First-principles data

Q: What does PBEsol give for SnSiO$_{4}$ (#4)?
A: The volume is 15 Å³/atom.

Task: estimate the BLYP result for ZnBa$_{2}$TeO$_{6}$ (#225) ((001) in-plane biaxial strain of +2%, no out-of-plane cell relaxation).
Answer: computed direct band gap 0.427 eV

Q: What does PBE give for FeCdMg$_{6}$O$_{8}$ (#123) ((001) in-plane biaxial strain of +1%, no out-of-plane cell relaxation) (remark: doubtful)?
A: The mean density of states in a window of roughly ±0.4 eV centred on E$_{F}$ is 0.168 states/eV per atom and the spin polarization around the Fermi energy is -91.08 %.

Q: What does SevenNet-0 (machine-learned potential) give for CoCuAl (F-43m)?
A: The speed of sound (longitudinal, polycrystalline) is 4.570 km s⁻¹, the shear sound speed (polycrystalline) is 1.271 km s⁻¹ and the Debye temperature from elastic constants is 176.3 K.

Q: What does HSE06 give for TiSiN$_{2}$O (#9)?
A: The computed band gap is 3.8 eV.

Task: estimate the HSEsol result for Ni$_{3}$TeO$_{6}$ (#146) (remark: not the ground state).
Answer: computed band gap 2.3 eV
In experiments on Ni3TeO6 (R3), the optical gap is 2.6 eV (roughly, the onset of strong interband transitions, at 4.2 and 300 K, from optical transmittance, on a single crystal).

Task: estimate the PBEsol result for FeMgO$_{2}$ (#166) ((0001) biaxial strain, ε = -1.6%).
Answer: volume 9 Å³/atom

Q: What does PBE+D3(BJ) give for VLiNBr (#187) (under 4 GPa)?
A: The a is 2.988 angstrom, the unit cell dimension c is 12.18 angstrom, the theoretical density is 5.355 g cm⁻³, the mean nearest-neighbour distance is 2.176 angstrom, the min. V–1NN distance is 2.086 angstrom and the longest V bond length in the first coordination shell is 2.504 angstrom.

Task: estimate the PBE result for PbMg2Se3 (P-3m1).
Answer: hole eff. mass (directional harmonic avg.) 0.294 m_0, G$_{VRH}$ 31.91 GPa, Hill Young's modulus E$_{H}$ 80.35 GPa, C11 91.92 GPa and C12 34.18 GPa

Q: What does r2SCAN give for LaPt3B (P6/mmm) (+0.8% biaxial strain in the (0001) plane)?
A: The out-of-plane strain normal to (0001) is -1.265 %.

Task: estimate the HSE06@PBE result for MgZn2O3 (P-3m1).
Answer: computed band gap 3.7 eV
Experiment gives MgZn2O3 (alloy, P63mc) a band gap of 3.99 eV (film, optical transmission).

Q: What does PBE give for ScGa3N4 (P-6m2) (at 4.5 GPa)?
A: The volume strain ε$_{V}$ is -2.652 %.